Simulation summary

At the HSE06 level, rhombohedral Al₄C₃ [#166] (under biaxial strain of +0.75% in the (112̄0) plane) shows a calculated min. direct gap of 2.888 eV. At the PBEsol0 level, In₂ScLaO₆ [#148] shows a calculated min. direct gap of 5.141 eV. At the PBEsol level, ZnPbSe₂ [#31] (using the HgZnSe₂ cell parameters) (remark: doubtful: a control may not isolate what it is meant to, or may not be quite as described) shows a calculated min. direct gap of 0.864 eV. At the TASK level, SnSi5 [I-4m2] shows a calculated min. direct gap of 0.703 eV. At the HSE06 level, ScGaZnO4 [R3m] (-0.75% biaxial strain in the (0001) plane) shows a calculated min. direct gap of 4.197 eV. According to PBEsol, ordered Ge₀.₅Si₂.₅N₄ [#216] (uniaxial [111] strain of -0.8%) has a calculated min. direct gap of 3.341 eV. Experiment gives unstrained MgTe (zincblende, F-43m) a band gap of 3.4 eV (direct, low temperature). According to CAM-B3LYP, MgTe [#166] (uniaxial [112̄0] strain of -3%) has a calculated min. direct gap of 5.637 eV. As measured, MgGeN2 (Pna21) has a band gap of 4.28 eV (film, optical transmittance). At the PBEsol level, MgGeN₂ [#160] (+1% [0001] uniaxial strain, lateral dimensions fixed) shows a calculated min. direct gap of 0.190 eV.